First-principles data

With SevenNet-l3i5 (machine-learned potential), we obtain for neutral antisite Ga on the P sublattice in Ga4N2PAs (space group P3m1) (32-atom simulation cell, with respect to the elemental phases) a formation energy of 1.61 eV.
Calculations on Co3PdSi4 (space group R3) with PBE yield a volume of 11.7 Å³/atom.
Calculations on ordered Cs0.5Rb0.5SbO3 (space group Fm-3m) with BLYP yield a formation energy of -1.18 eV/atom.
Calculations on NbP (110) (space group I4_1md) (film thickness 5.9 Å) with r2SCAN yield a mean distance to the nearest neighbour of 2.459 Å, a distance between the film's outermost nuclei of 4.830 Å and a shortest distance between two atoms of 2.369 Å.
With PBEsol, we obtain for neutral antisite Si on the C sublattice in Si2CGe (space group P6_3mc) (32-atom simulation cell, with respect to the elemental phases) a formation energy of -0.26 eV.
Calculations on a nanosheet of Ta2Mo2O11 (space group R-3m) (1 layer thick) with PBE+D3(BJ) yield a formation energy of -2.35 eV/atom.
Calculations on Mo3CrN4 (11-20) (space group P-6m2) (film thickness 7.0 Å) with LDA (remark: doubtful: it includes the strain energy of another functional's geometry) yield a surface energy of 2.90 J/m2.
With PBE, we obtain for B6N3As2P (10-10) (space group P31m) (film thickness 13.4 Å) an ionization energy of 4.21 eV.
Calculations on B substituting for C (site 2 of 2) in 4H-SiC (space group P63mc) (1 in 16) with GFN1-xTB (tight binding) yield a theoretical widest gap near the Fermi level of 1.853 eV and a theoretical gap between filled and empty levels of 0.000 eV. Measurements on undoped SiC (4H, P63mc) find a band gap of 3.3 eV (approximate).
Calculations on ScAlB10N12 (space group Imm2) with LDA yield a mean electron effective mass of 0.69 m_e.
With LDA, we obtain for a (100) film of LaCoSi (about 8 Å thick (on the ordered crystal's own axes)) a density of states within about 0.2 eV of the Fermi level of 0.603 states/eV per atom.
Calculations on ordered MgGe0.5Si0.5O3 (space group R3) with PBEsol yield a theoretical widest gap near the Fermi level of 4.656 eV and a theoretical gap between filled and empty levels of 4.656 eV.
With PBEsol, we obtain for TaW2 (space group Fmmm) a volume of 16.2 Å³/atom.
Calculations on AuCuSn2 (10-10) (space group P-3m1) (film thickness 11.2 Å) with PBE yield a surface energy of 0.62 J/m2.
Calculations on CsPbBr3 (100) (space group I4/mcm) (film thickness 4.0 Å) with LDA yield an electron affinity of 4.23 eV.
With MS2, we obtain for neutral interstitial H in hexagonal HfB2 (24-site supercell, μ_Hf at the Hf-rich limit) (remark: doubtful: it includes the strain energy of another functional's geometry) a formation energy of 1.77 eV.
With PBEsol, we obtain for MgTa2O6 (001) (space group P4_2/mnm) (film thickness 18.4 Å) an ionization energy of 7.49 eV.
With r2SCAN, we obtain for Te substituting for As in chalcopyrite MgSiAs2 (space group I-42d) (1 in 16) a substitution energy of 1.27 eV.
Calculations on a neutral vacant Zr site in ordered Zr0.25Ti0.75O2 (space group Cmmm) (48-atom supercell) with r2SCAN (remark: doubtful) yield a net spin moment of the cell of 4 μB.
With optB86b-vdW, we obtain for neutral interstitial H in ordered W0.5Mo0.5Se2 (space group P-6m2) (24-atom supercell) (remark: doubtful) a net spin moment of the cell of 0.006 μB and a largest spin moment on one atom of 0.002 μB.
Calculations on substitutional P on the Te site (site 1 of 4) in WSTe (space group P3m1) (1 in every 12 substituted) with PBE (remark: doubtful: it includes the strain energy of another functional's geometry) yield a substitution energy of -0.22 eV.
With PBE, we obtain for a (0001) surface slab of SiO2 (approximately 7 Å thick, with S on the outermost O sites) an electron affinity of 4.31 eV.
With PBE, we obtain for a neutral vacant Zn site in cubic ZnTe (32-atom supercell) a mean outward shift of the defect site's first shell of neighbours of -0.153 Å and a largest shift of a host atom of 0.153 Å.
With PBEsol, we obtain for Pd (111) (space group Fm-3m) (film thickness 15.7 Å) a work function of 5.36 eV. In the lab, it shows a work function of 5.55 eV ((111) face).